## Bi3La4Te [Pmmm]
rVV10 results
calculated band gap Eg: 0.00 eV

## LaSF (lanthanum fluorosulfide) [P4/nmm]
DFT-PBEsol results
calculated band gap Eg: 1.28 eV
measured: optical gap = 2.8 eV (at an unstated temperature)

## CFSr [C2/m], -3% biaxial strain in the (001) plane
WC results
calculated band gap Eg: 3.41 eV

## HfO8Si2Zr [Cm]
r2SCAN+rVV10 results
calculated band gap Eg: 4.96 eV

## Pt2PdSe6 [P-31m], +1.5% shear strain between [11-20] and [1-100]
BEEF-vdW results
calculated band gap Eg: 0.00 eV

## NbO [P4/nmm]
hybrid DFT (HSE06) results
calculated band gap Eg: 0.00 eV
measured: NbO (NaCl type, Pm-3m): band gap = 0 eV (a metal, no gap)

## Co3Si [P63/mmc]
PBEsol+DMFT results
calculated band gap Eg: 0.00 eV
measured: Co3Si (phase not stated): band gap = 0 eV (metallic, no gap)

## anti-CdI2-type CW2
MS0 results
calculated band gap Eg: 0.00 eV
measured: CW2 (orthorhombic, Pbcn): band gap = 0 eV (metallic, no gap)

## CuMnSc2Si4 [Amm2], +1.2% biaxial strain in the (001) plane
DFT-PBEsol results
calculated band gap Eg: 0.00 eV

## In4Al3Sb7 [R3m], -1.5% biaxial strain in the (0001) plane
hybrid DFT (HSE06) results
calculated band gap Eg: 0.92 eV

## Hg4SeSnTe4 [Cm]
HSEsol results
calculated band gap Eg: 0.75 eV

## CSe2 (carbon diselenide) [P42/mnm]
HSE06+D3 results
remark: doubtful: it relaxed to a cell whose proportions differ from the given one's by over 8%
calculated band gap Eg: 3.26 eV

## ClCu3I2 [Imm2]
DFT (r2SCAN) results
calculated band gap Eg: 1.35 eV

## AlAs2In3Sb2 [Amm2]
hybrid DFT (HSE06) results
calculated band gap Eg: 0.42 eV

## Cu2MnSSe3Si [Cm]
hybrid DFT (HSE06) results
calculated band gap Eg: 2.03 eV

## NbS (niobium monosulfide) [P-6m2], +1.5% uniaxial strain along [1-100]
hybrid DFT (HSE06) results
calculated band gap Eg: 0.00 eV